{"formula": "Cd5ZnTe6 (cadmium zinc telluride)", "sg": "#12", "xc": "r2SCAN meta-GGA", "lattice parameter a [Å]": 22.32, "lattice parameter b [Å]": 4.278, "lattice parameter c [Å]": 7.629, "density [g/cm^3]": 6.751, "mean nearest-neighbour distance [Å]": 2.831, "β (conventional cell) [°]": 109.8}
{"formula": "CdSiAs2", "sg": "#160", "case": "(0001) in-plane biaxial strain of +1.2%", "xc": "DFT (PBEsol)", "lattice parameter a [Å]": 4.146, "lattice parameter c [Å]": 20.05, "density [g/cm^3]": 4.847, "mean nearest-neighbour distance [Å]": 2.419, "minimum first-shell distance around As [Å]": 2.293, "longest As–neighbour distance in the first coordination sphere [Å]": 2.656, "experiment": "unstrained CdSiAs2 (chalcopyrite, I-42d): density 5.117 g/cm³ (X-ray)"}
{"formula": "karelianite (V2O3)", "xc": "DFT (PBEsol)", "lattice parameter a [Å]": 4.774, "lattice parameter c [Å]": 14.23, "density [g/cm^3]": 5.317, "mean nearest-neighbour distance [Å]": 1.947, "minimum first-shell distance around O [Å]": 1.947, "longest O–neighbour distance in the first coordination sphere [Å]": 2.012, "experiment": "a = 4.954 Å (corundum, X-ray diffraction), density 4.84 g/cm³ (specific gravity)"}
{"formula": "InAs (indium arsenide)", "xc": "DFT (PBE)", "lattice parameter a [Å]": 6.188, "density [g/cm^3]": 5.318, "mean nearest-neighbour distance [Å]": 2.680, "minimum first-shell distance around As [Å]": 2.680, "longest As–neighbour distance in the first coordination sphere [Å]": 2.680, "experiment": "a = 6.058 Å (cubic), density 5.66 g/cm³ (300 K)"}
{"formula": "4H-SiC", "case": "P = 10 GPa", "xc": "DFT (PBE)", "lattice parameter a [Å]": 3.050, "lattice parameter c [Å]": 9.983, "density [g/cm^3]": 3.312, "mean nearest-neighbour distance [Å]": 1.867, "minimum first-shell distance around Si [Å]": 1.866, "longest Si–neighbour distance in the first coordination sphere [Å]": 1.877, "experiment": "SiC (4H, P63mc) at ambient pressure: a = 3.08 Å (may contain about 1 at% Al, X-ray diffraction), density 3.22 g/cm³ (298 K, from lattice parameters)"}
{"formula": "GeSiS4", "sg": "I-4", "xc": "DFT (PBE)", "lattice parameter a [Å]": 5.733, "lattice parameter c [Å]": 8.892, "density [g/cm^3]": 2.602, "mean nearest-neighbour distance [Å]": 2.167, "minimum first-shell distance around S [Å]": 2.148, "longest S–neighbour distance in the first coordination sphere [Å]": 2.260}
{"formula": "MgCdSSe", "sg": "P3m1", "case": "+3.6% uniaxial strain along [11-20]", "xc": "DFT (PBEsol)", "lattice parameter a [Å]": 4.156, "lattice parameter c [Å]": 6.672, "density [g/cm^3]": 4.019, "mean nearest-neighbour distance [Å]": 2.498, "minimum first-shell distance around S [Å]": 2.448, "longest S–neighbour distance in the first coordination sphere [Å]": 2.558}
{"formula": "GaAl2BN4", "sg": "#8", "xc": "DFT (PBE)", "lattice parameter a [Å]": 20.84, "lattice parameter b [Å]": 2.907, "lattice parameter c [Å]": 5.198, "density [g/cm^3]": 4.018, "mean nearest-neighbour distance [Å]": 1.764, "β (conventional cell) [°]": 91.19}
{"formula": "NbSiC2", "sg": "#156", "case": "uniaxially strained by +2% along [11-20]", "xc": "DFT (PBEsol)", "lattice parameter a [Å]": 3.207, "lattice parameter c [Å]": 21.63, "density [g/cm^3]": 4.937, "mean nearest-neighbour distance [Å]": 1.963, "minimum first-shell distance around C [Å]": 1.896, "longest C–neighbour distance in the first coordination sphere [Å]": 2.162}
{"formula": "SbTaSe4", "sg": "#187", "xc": "PBE+D3(BJ)", "lattice parameter a [Å]": 3.521, "lattice parameter c [Å]": 13.03, "density [g/cm^3]": 7.344, "mean nearest-neighbour distance [Å]": 2.701, "minimum first-shell distance around Se [Å]": 2.619, "longest Se–neighbour distance in the first coordination sphere [Å]": 2.783}
{"formula": "ZnTe (zinc telluride)", "sg": "#186", "case": "uniaxially strained by +0.75% along [11-20]", "xc": "DFT (PBEsol)", "lattice parameter a [Å]": 4.278, "lattice parameter c [Å]": 27.95, "density [g/cm^3]": 5.759, "mean nearest-neighbour distance [Å]": 2.621, "minimum first-shell distance around Te [Å]": 2.619, "longest Te–neighbour distance in the first coordination sphere [Å]": 2.631, "experiment": "unstrained ZnTe (zincblende, F-43m): density 5.72 g/cm³ (300 K)"}
{"formula": "SrPbTi2O6 (strontium lead titanium oxide)", "sg": "#38", "xc": "DFT (PBEsol)", "lattice parameter a [Å]": 3.893, "lattice parameter b [Å]": 7.776, "lattice parameter c [Å]": 8.023, "density [g/cm^3]": 6.653, "mean nearest-neighbour distance [Å]": 2.025, "minimum first-shell distance around Pb [Å]": 2.500}
{"formula": "L10-ordered MnGa", "case": "(001) in-plane biaxial strain of +1.5%", "xc": "DFT (PBEsol)", "lattice parameter a [Å]": 2.727, "lattice parameter c [Å]": 3.508, "density [g/cm^3]": 7.933, "mean nearest-neighbour distance [Å]": 2.607, "minimum first-shell distance around Mn [Å]": 2.607, "longest Mn–neighbour distance in the first coordination sphere [Å]": 2.727}
{"formula": "ordered Mg0.6Zn0.4O", "sg": "#166", "case": "P = 2 GPa", "xc": "DFT (PBE)", "lattice parameter a [Å]": 3.018, "lattice parameter c [Å]": 36.94, "density [g/cm^3]": 4.849, "mean nearest-neighbour distance [Å]": 2.126, "minimum first-shell distance around Mg [Å]": 2.110, "longest Mg–neighbour distance in the first coordination sphere [Å]": 2.128}
{"formula": "MnFePd3Ni3", "sg": "Pmmm", "case": "at 3 GPa", "xc": "DFT (PBEsol)", "lattice parameter a [Å]": 3.641, "lattice parameter b [Å]": 3.676, "lattice parameter c [Å]": 7.382, "density [g/cm^3]": 10.19, "mean nearest-neighbour distance [Å]": 2.533, "minimum first-shell distance around Pd [Å]": 2.527}
{"formula": "FeNiB2", "sg": "Pmn21", "case": "-1% biaxial strain in the (001) plane", "xc": "DFT (PBEsol)", "lattice parameter a [Å]": 3.040, "lattice parameter b [Å]": 5.045, "lattice parameter c [Å]": 3.964, "density [g/cm^3]": 7.438, "mean nearest-neighbour distance [Å]": 1.956, "minimum first-shell distance around Ni [Å]": 2.116}
{"formula": "ordered GeSe0.5Te0.5", "sg": "#166", "xc": "DFT (PBEsol)", "lattice parameter a [Å]": 4.059, "lattice parameter c [Å]": 19.81, "density [g/cm^3]": 6.201, "mean nearest-neighbour distance [Å]": 2.836}
{"formula": "Hf3BC2", "sg": "I4/mmm", "case": "at 12 GPa", "xc": "DFT (PBE)", "lattice parameter a [Å]": 3.273, "lattice parameter c [Å]": 13.85, "density [g/cm^3]": 12.76, "mean nearest-neighbour distance [Å]": 2.272, "minimum first-shell distance around B [Å]": 2.314, "longest B–neighbour distance in the first coordination sphere [Å]": 2.348}
{"formula": "quartz-type BPO4", "case": "(0001) in-plane biaxial strain of +3%", "xc": "DFT (PBEsol)", "lattice parameter a [Å]": 4.628, "lattice parameter c [Å]": 9.857, "density [g/cm^3]": 2.882, "mean nearest-neighbour distance [Å]": 1.481, "minimum first-shell distance around B [Å]": 1.470, "longest B–neighbour distance in the first coordination sphere [Å]": 1.471, "experiment": "BPO4 (high-pressure trigonal, quartz form, P3121): density 3.069 g/cm³ (X-ray density); unstrained BPO4 (quartz type, P3121): a = 4.47, c = 9.926 Å (single crystal, rotating crystal and Weissenberg)"}
{"formula": "antiperovskite Ca3PbO", "sg": "Pm-3m", "case": "at 1 GPa", "xc": "DFT (PBEsol)", "lattice parameter a [Å]": 4.779, "density [g/cm^3]": 5.226, "mean nearest-neighbour distance [Å]": 2.587, "minimum first-shell distance around O [Å]": 2.389, "longest O–neighbour distance in the first coordination sphere [Å]": 2.389, "change in cell volume [%]": -1.646, "experiment": "Ca3PbO (antiperovskite, Pm-3m) at ambient pressure: a = 4.847 Å"}
{"formula": "CSi7", "sg": "#6", "case": "uniaxially strained by -3% along [100]", "xc": "r2SCAN meta-GGA", "lattice parameter a [Å]": 5.854, "lattice parameter b [Å]": 3.637, "lattice parameter c [Å]": 6.363, "density [g/cm^3]": 2.557, "mean nearest-neighbour distance [Å]": 2.119, "minimum first-shell distance around C [Å]": 1.911}
{"formula": "Hf2NbTiO8 (hafnium niobium titanium oxide)", "sg": "#111", "case": "uniaxially strained by -1.6% along [001]", "xc": "DFT (PBE)", "lattice parameter a [Å]": 5.111, "lattice parameter c [Å]": 4.932, "density [g/cm^3]": 8.066, "mean nearest-neighbour distance [Å]": 1.965, "minimum first-shell distance around Nb [Å]": 1.994, "longest Nb–neighbour distance in the first coordination sphere [Å]": 1.994}
{"formula": "AlB2-type TiB2", "xc": "DFT (PBEsol)", "lattice parameter a [Å]": 3.019, "lattice parameter c [Å]": 3.186, "density [g/cm^3]": 4.588, "mean nearest-neighbour distance [Å]": 1.949, "minimum first-shell distance around Ti [Å]": 2.361, "longest Ti–neighbour distance in the first coordination sphere [Å]": 2.361, "experiment": "a = 3.03, c = 3.23 Å (AlB2 type), density 4.52 g/cm³ (AlB2 type, X-ray density)"}
{"formula": "intermetallic MoRu", "sg": "#164", "xc": "DFT (PBE)", "lattice parameter a [Å]": 2.764, "lattice parameter c [Å]": 9.002, "density [g/cm^3]": 10.99, "mean nearest-neighbour distance [Å]": 2.682, "shortest interatomic distance involving Ru [Å]": 2.682}
{"formula": "ordered Sc0.25In0.5Ga0.25N", "sg": "#156", "case": "P = 10 GPa", "xc": "DFT (PBE)", "lattice parameter a [Å]": 3.402, "lattice parameter c [Å]": 10.96, "density [g/cm^3]": 6.051, "mean nearest-neighbour distance [Å]": 2.033, "minimum first-shell distance around Ga [Å]": 1.918, "longest Ga–neighbour distance in the first coordination sphere [Å]": 2.035}
{"formula": "MnFe2", "sg": "C2/m", "xc": "DFT (PBEsol)", "lattice parameter a [Å]": 7.715, "lattice parameter b [Å]": 3.441, "lattice parameter c [Å]": 2.450, "density [g/cm^3]": 8.910, "mean nearest-neighbour distance [Å]": 2.415, "β (conventional cell) [°]": 107.3}
{"formula": "SnS2 (tin sulfide)", "sg": "#122", "case": "(001) in-plane biaxial strain of +1.2%", "xc": "DFT (PBE)", "lattice parameter a [Å]": 6.213, "lattice parameter c [Å]": 9.725, "density [g/cm^3]": 3.235, "mean nearest-neighbour distance [Å]": 2.435, "minimum first-shell distance around S [Å]": 2.435, "longest S–neighbour distance in the first coordination sphere [Å]": 2.435, "experiment": "unstrained SnS2 (berndtite, P-3m1): density 4.5 g/cm³ (synthetic)"}
{"formula": "Pb2SnZrO6 (lead tin zirconium oxide)", "sg": "#123", "case": "P = 12 GPa", "xc": "DFT (PBEsol)", "lattice parameter a [Å]": 5.673, "lattice parameter c [Å]": 4.042, "density [g/cm^3]": 9.195, "mean nearest-neighbour distance [Å]": 2.169, "⟨dNN⟩ (Zr site, 6-fold coordination) [Å]": 2.021}
{"formula": "I2O5", "sg": "#14", "case": "(010) in-plane biaxial strain of +1.5%", "xc": "r2SCAN meta-GGA", "lattice parameter a [Å]": 11.20, "lattice parameter b [Å]": 5.018, "lattice parameter c [Å]": 8.359, "density [g/cm^3]": 4.941, "mean nearest-neighbour distance [Å]": 1.815, "minimum first-shell distance around O [Å]": 1.775, "experiment": "I2O5 (P21/c): a = 11.036, b = 5.063, c = 8.135 Å (diffraction, on the paper's own axes); unstrained I2O5 (P21/c): density 4.98 g/cm³ (298 K)"}
{"formula": "CsLuTi2O6", "sg": "Amm2", "case": "at 1.5 GPa", "xc": "r2SCAN meta-GGA", "lattice parameter a [Å]": 7.668, "lattice parameter b [Å]": 5.659, "lattice parameter c [Å]": 5.779, "density [g/cm^3]": 6.617, "mean nearest-neighbour distance [Å]": 2.006}
{"formula": "Ti2NbMoS8 (titanium niobium molybdenum sulfide)", "sg": "#12", "case": "(100) in-plane biaxial strain of -0.5%", "xc": "DFT (PBEsol)", "lattice parameter a [Å]": 11.45, "lattice parameter b [Å]": 6.839, "lattice parameter c [Å]": 6.595, "density [g/cm^3]": 4.173, "mean nearest-neighbour distance [Å]": 2.409, "minimum first-shell distance around Nb [Å]": 2.440}
{"formula": "TiSi (titanium silicide)", "sg": "#65", "case": "(010) in-plane biaxial strain of +0.8%", "xc": "DFT (PBEsol)", "lattice parameter a [Å]": 3.660, "lattice parameter b [Å]": 4.063, "lattice parameter c [Å]": 3.816, "density [g/cm^3]": 4.446, "mean nearest-neighbour distance [Å]": 2.644, "minimum first-shell distance around Si [Å]": 2.644, "experiment": "unstrained TiSi (orthorhombic, Pnma): density 4.32 g/cm³ (theoretical density)"}